{"compound": "HgInGaS4", "space_group": "I-4", "method": "DFT-r2SCAN", "formation energy [eV/atom]": -0.64}
{"compound": "Tb2LuPt", "space_group": "Pnma", "method": "DFT-r2SCAN", "volume [Å³/atom]": 27.1}
{"compound": "Ni(tetrazine)[Pt(CN)4] at +0.4% strain", "method": "Our DFT code (rVV10)", "binding of SO2 [kJ/mol]": 73.0, "binding of CO2 [kJ/mol]": 41.7, "largest sphere that passes [Å]": 3.9, "empty share of the volume [%]": 53.1}
{"compound": "10-µm-thick wurtzite BP drift layer doped at 2×10¹⁵ cm⁻³", "method": "Band-to-band tunnelling model with HSE06 gap and PBE momentum matrix elements", "remark": "an upper limit", "log10 of the tunnelling current at breakdown [A/cm²]": -20}
{"compound": "CsNaPd4P4", "space_group": "Pmc21", "method": "DFT-r2SCAN", "volume [Å³/atom]": 22.5}
{"compound": "IrPtSi(112) surface", "space_group": "Pnma", "method": "DFT-r2SCAN", "work function [eV]": 5.18}
{"compound": "Cs2SeS", "space_group": "Pmc2_1", "method": "r2SCAN+rVV10", "energy above competing phases [meV/atom]": 9}
{"compound": "HgTi(AsO4)2", "space_group": "C2/m", "method": "r2SCAN+rVV10", "calculated band gap [eV]": 2.74}
{"compound": "CuInS2 grown at 650 °C (anion share 1, Cu share 1) with Zn at a doping level of 10^18 cm⁻³", "method": "VASP (PBEsol)", "log10 of the holes per cm³": 20.41, "acceptor level [eV]": 0.0495, "log10 of the solubility per cm³": 20.91, "supersaturation [eV]": -0.595}
{"compound": "InP: the InP(110) surface with 2 O and 2 H added, and 3 In removed, structure 7cf95d", "method": "Our DFT code (PBEsol)", "energy from the start [eV]": 0.57}
{"compound": "B19 MoIr", "space_group": "Pmma", "experimental value": "volume = 14.64 Å³/atom (diffraction)", "method": "DFT-r2SCAN", "volume [Å³/atom]": 14.7}
{"compound": "Sr2CdAs2", "space_group": "Cmc21", "method": "DFT-r2SCAN", "net magnetic moment [μB/atom]": 0.00}
{"compound": "Sc3AlO6", "space_group": "R-3", "method": "DFT-r2SCAN", "volume [Å³/atom]": 11.0}
{"compound": "TbNiAl(11-21) surface", "space_group": "P-62m", "method": "RPBE", "energy of CH4's fragments side by side in RPBE [eV]": 0.09}
{"compound": "Nb3GaN", "space_group": "Cmcm", "method": "DFT-r2SCAN", "net magnetic moment [μB/atom]": 0.00}
{"compound": "YZrTe", "space_group": "I4/mmm", "method": "r2SCAN+rVV10", "net magnetic moment [μB/atom]": 0.00}
{"compound": "TlTi6S8", "space_group": "P-3", "method": "DFT-r2SCAN", "formation energy [eV/atom]": -1.57}
{"compound": "BaRuP", "space_group": "P4/nmm", "method": "r2SCAN+rVV10", "volume [Å³/atom]": 26.9}
{"compound": "defective ZrO2 (monoclinic, atoms added: 3 C + 1 H, atoms removed: 2 O, charge state: +1, structure ID 879401)", "method": "Our DFT code (PBEsol)", "energy from the start [eV]": -0.01}
{"compound": "Ge/Si(001) system with 4 Ge added (geometry 698513)", "method": "Our DFT code (PBEsol)", "energy from the start [eV]": -0.75}
{"compound": "AuGa", "space_group": "Pnma", "experimental value": "band gap = 0 eV (B31, a metal, no gap)", "method": "DFT-r2SCAN", "calculated band gap [eV]": 0.00}
{"compound": "SrPt", "space_group": "P6_3/mmc", "method": "DFT-PBE", "volume [Å³/atom]": 28.2}
{"compound": "periclase (MgO)", "experimental value": "density = 3.58 g/cm³ (periclase, 298 K)", "method": "DFT-PBEsol", "density [g/cm³]": 3.58}
{"compound": "Li3AlSe3", "space_group": "Pm", "method": "DFT-r2SCAN", "formation energy [eV/atom]": -1.30}